r2SCAN meta-GGA run on rock-salt NZr finished: cell volume per atom = 12.1 Å^3/atom [experiment: volume 11.99 Å³/atom (diffraction)]
GGA-PBEsol run on AlBP2 (#156) finished: cell volume per atom = 15.8 Å^3/atom
r2SCAN meta-GGA run on BaZn2 (#191) finished: cell volume per atom = 28.2 Å^3/atom
HSE06 hybrid DFT run on Ca2PdPt (#225) finished: cell volume per atom = 21.5 Å^3/atom
r2SCAN meta-GGA run on GaSSbSe3 (#1) finished: cell volume per atom = 29.4 Å^3/atom
r2SCAN meta-GGA run on Ba2InNSr (#123) finished: cell volume per atom = 33.0 Å^3/atom
MS0 run on MnV3Zr2 (#166) finished: cell volume per atom = 15.7 Å^3/atom
DFT-LDA run on BiO4Sb (#88) finished: cell volume per atom = 13.4 Å^3/atom [experiment: BiO4Sb (C2/c): volume 12.86 Å³/atom (293 K, diffraction)]
MS1 run on diamond-cubic Ge finished: cell volume per atom = 22.9 Å^3/atom [experiment: volume 22.64 Å³/atom (298 K, diffraction)]
GGA-PBEsol run on Li2O3Pt (#12), under an applied pressure of 15 GPa finished: cell volume per atom = 8.3 Å^3/atom
optPBE-vdW run on CLaO (#12) finished: cell volume per atom = 17.5 Å^3/atom
r²SCAN+D3(BJ)-ATM run on AgI4Tl (#82), under an applied pressure of 3 GPa finished: cell volume per atom = 35.1 Å^3/atom
r2SCAN meta-GGA run on AsAuP (#156) finished: cell volume per atom = 17.9 Å^3/atom
r2SCAN meta-GGA run on Hf5Ni3 (#123) finished: cell volume per atom = 17.4 Å^3/atom
PET-MAD-S 1.6 (machine-learned potential) run on BrCl5Cs2Po (#107) finished: cell volume per atom = 34.0 Å^3/atom
r2SCAN meta-GGA run on AsBaBrMg (#129), (110) plane strained biaxially by +1% finished: cell volume per atom = 30.0 Å^3/atom